Computed values

[DFT (PBE)] rhombohedral In6GaAs7 (R3m), -0.5% biaxial strain in the (0001) plane: strain-induced change in total energy = 0.496 meV atom⁻¹, direction-averaged in-plane stress σ_ip (positive for tension) = -0.538 GPa
[PET-OMat-S (machine-learned potential)] WZ InP, +1.2% uniaxial strain along [0001]: average volume per atom = 26.6 A^3/atom [lab value: unstrained InP (F-43m): volume = 25.27 Å³/atom (diffraction)]
[DFT (r2SCAN)] tetragonal Cs2ClBr (P4/mmm): average volume per atom = 38.1 A^3/atom
[DFT (r2SCAN)] Ag5NBr2 (R-3m): average volume per atom = 20.9 A^3/atom